## Al1 Bi1 Mn4 Pd2 (Cm)
PET-OMat-S (machine-learned potential) results
remark: not the ground state
lowest zone-center optical phonon frequency (negative if imaginary): 63.80 1/cm

## Co2 Cu3 (R$\bar{3}$m)
MACE-MPA-0 (machine-learned potential) results
lowest zone-center optical phonon frequency (negative if imaginary): 71.50 1/cm

## InGaPSb (R3m), -1.5% biaxial strain in the (0001) plane
PBEsol results
lowest zone-center optical phonon frequency (negative if imaginary): 28.08 1/cm

## Ag1 Cu2 Ni1 (P4mm)
SevenNet-0 (machine-learned potential) results
lowest zone-center optical phonon frequency (negative if imaginary): 89.43 1/cm

## Mo1 O6 W1 (P4mm), biaxial ε$_{∥}$ = +0.75%, (001) plane
PET-MAD-S 1.6 (machine-learned potential) results
lowest zone-center optical phonon frequency (negative if imaginary): -214.5 1/cm

## Br1 I1 K2 (P4/mmm)
PBE results
lowest zone-center optical phonon frequency (negative if imaginary): 26.53 1/cm
ε$_{∞}$ (isotropic average): 3.026

## clausthalite (PbSe), biaxial ε$_{∥}$ = +2%, (001) plane
r2SCAN results
lowest zone-center optical phonon frequency (negative if imaginary): -40.52 1/cm

## perovskite CdCsF3, -1% (001) biaxial strain
PBEsol results
lowest zone-center optical phonon frequency (negative if imaginary): 79.28 1/cm

## zinc-blende AlP (F$\bar{4}$3m), (001) plane strained biaxially by +2.25%, remaining dimensions unchanged
GFN1-xTB (tight binding) results
lowest zone-center optical phonon frequency (negative if imaginary): 339.4 1/cm

## Hf1 N2 Zr1 (P$\bar{6}$m2)
PET-OMat-S (machine-learned potential) results
lowest zone-center optical phonon frequency (negative if imaginary): 144.5 1/cm

## chalcopyrite MgSiP2 (I-42d)
PBE results
lowest zone-center optical phonon frequency (negative if imaginary): 122.3 1/cm
ε$_{∞}$ (isotropic average): 8.590
long-wavelength refractive index n$_{∞}$ averaged over polarisation directions: 2.931
experimental value: electronic permittivity 7.423 (single crystal, in the basal plane, ellipsometry)

## Cu1 O1 Sc1 Te1 (Pmm2)
r2SCAN results
lowest zone-center optical phonon frequency (negative if imaginary): 71.92 1/cm

## Al1 In1 P1 Sb1 (Pmm2), biaxial ε$_{∥}$ = -1%, (001) plane
PBE results
lowest zone-center optical phonon frequency (negative if imaginary): 64.36 1/cm

## Pd3Ta (I4/mmm), on the lattice of Pd3Cu
EAM (force field) results
lowest zone-center optical phonon frequency (negative if imaginary): 146.3 1/cm

## Co2 Ge1 Si2 (I4/mmm)
MACE-MPA-0 (machine-learned potential) results
lowest zone-center optical phonon frequency (negative if imaginary): -123.1 1/cm

## C1 O2 Ti2 (I4/mmm)
r²SCAN+rVV10 results
lowest zone-center optical phonon frequency (negative if imaginary): -220.1 1/cm